Calculated properties

formula  symmetry  system  functional  remark  result  experiment
hexagonal NaAg3Al2  P6/mmm  -  r2SCAN  -  K_0 72 GPa  -
rhombohedral Y2Zn17  R-3m  -  PBEsol  -  shear modulus μ 62 GPa; modulus of elasticity in tension 154 GPa  -
orthorhombic Fe2Rh5Si  Pbam  -  r2SCAN  -  largest atom-resolved magnetic moment 3.41 μ_B; saturation magnetisation μ_0M_s 1.08 T; absolute spin polarisation at the Fermi level 11 %; energy change from FM to the most stable non-FM ordering 71 meV per magnetic atom  -
trigonal ordered Cd0.2Zn0.8Te  P3m1  -  HSE06  -  calculated smallest direct gap 1.86 eV  -
GeMo2O8  P2/c  -  HSE06  -  calculated energy gap 3.91 eV  -
rhombohedral Y3MoO6  R-3  -  Boltzmann equation in r2SCAN+U  without scattering by spins  ratio of the largest to the smallest principal lattice thermal conductivity at 300 K in r2SCAN with a Hubbard U correction 1.18; lattice thermal conductivity along the least conductive direction at 300 K (r2SCAN+U) 13.85 W/(m K); κ_l,avg (300 K, phonon BTE, r2SCAN+U) 15.53 W/(m K)  -
triclinic Ga2Ge4O10(O2)  P-1  (001) surface  r2SCAN+rVV10  -  surface energy per unit area 0.17 J/m^2  -
orthorhombic BaAg4Te3  Cmcm  -  r2SCAN+rVV10  -  calculated energy gap 0.25 eV  -
trigonal Mg3Nb6O11  P-3m1  gap: own, wavelength: 532, pitch: 239, height: 266  Meep, on r2SCAN  -  flat-lens zone efficiency at λ = 532 nm 10.3 %  -
hexagonal Zr6FeGa2  P-62m  -  PBEsol  -  K_0 117 GPa  -
AlB2-type CrB2  P6/mmm  -  r2SCAN  -  largest atom-resolved magnetic moment 1.91 μ_B; saturation magnetisation μ_0M_s 0.00 T; absolute spin polarisation at the Fermi level 0.00 %; energy change from FM to the most stable non-FM ordering -28 meV per magnetic atom  ordered moment 0.5 μB (hexagonal C32 (AlB2-type), single crystal, for Cr, neutron scattering)
hexagonal Sr6GaN5  P6_3/mcm  -  r2SCAN+rVV10  -  formation energy per atom -0.82 eV atom⁻¹  -